Q: What does GW (G0W0@PBEsol) give for beta-HGaO2 (Pmn21)?
A: The calculated band gap is 5.50 eV.
In the lab, HGaO2 (Pnma) shows a band gap of 4.9 eV (nanostructure, UV-vis absorption).

Q: What does r2SCAN meta-GGA give for Mg2AgZn (Fm-3m) (remark: without LO-TO splitting)?
A: The highest-frequency Γ mode without LO–TO splitting is 243 cm^-1.

Task: estimate the TPSS result for Sr2PbTiO6 (P4/mmm).
Answer: CBM effective mass 0.20 m0

Q: What does GGA-PBEsol give for Mg2ZnO3 (P-3m1) (+1% biaxial strain in the (0001) plane) (remark: doubtful)?
A: The harmonic mean of the directional hole effective masses is 1.994 m0.

Q: What does WC give for Ti2TaVSi4 (Pmmm)?
A: The density of states N(E) averaged over approximately EF ± 0.2 eV is 0.545 states/eV per atom.

Q: What does PET-OMat-S (machine-learned potential) give for AlB3N4 (P-4m2) (+1.5% biaxial strain in the (110) plane)?
A: The volume is 7.1 Å3/atom.

Task: estimate the HSE06@PBE result for a sheet of MgH2O2.
Answer: electron affinity χ 0.99 eV

Task: estimate the DFT-LDA result for FePtB2 (I-4m2).
Answer: calculated band gap 0.00 eV

Task: estimate the GGA-PBE result for TiVO4 (I-4m2).
Answer: density of states N(E) averaged over approximately EF ± 0.2 eV 0.546 states/eV per atom, DOS spin polarization near EF 95.31 %, largest local spin magnetic moment μ_spin 0.793 μB and total energy with respect to the P21/c structure -3.50 meV atom⁻¹

Task: estimate the PBE+D3(BJ) result for a sheet of BiSbTe3 (+3% biaxial strain in its plane).
Answer: CBM effective mass 0.09 m0

Task: estimate the GGA-PBEsol result for Zn2GaAl3O8 (Cm).
Answer: a 17.13 Å, cell parameter along the b axis 3.091 Å, c-axis lattice parameter 5.352 Å, density 4.825 g/cc, average distance from each atom to its closest neighbor 1.903 Å and conventional unit-cell parameter β 95.98 deg

Task: estimate the SCAN result for LiAgB2Si2 (P-3m1).
Answer: volume 13.4 Å3/atom

Q: What does GGA-PBEsol give for TaNbO5 (Cmcm)?
A: The a is 7.384 Å, the cell parameter along the b axis is 9.571 Å, the c-axis lattice parameter is 7.399 Å, the density is 4.495 g/cc and the average distance from each atom to its closest neighbor is 1.900 Å.

Task: estimate the PET-OMAD-S (machine-learned potential) result for Al8P7As (R3m).
Answer: volume 20.7 Å3/atom

Q: What does rVV10 give for copper?
A: The volume is 12.2 Å3/atom.
Experimentally, it has a volume of 11.81 Å³/atom (diffraction).

Task: estimate the GGA-PBEsol result for Mn2NiS2Se (P3m1) (+1% biaxial strain in the (11-20) plane) (remark: doubtful).
Answer: density of states N(E) averaged over approximately EF ± 0.2 eV 0.517 states/eV per atom, DOS spin polarization near EF 28.59 %, largest local spin magnetic moment μ_spin 3.768 μB, strain energy Es 1.238 meV atom⁻¹ and average in-plane stress (tensile positive) 1.527 GPa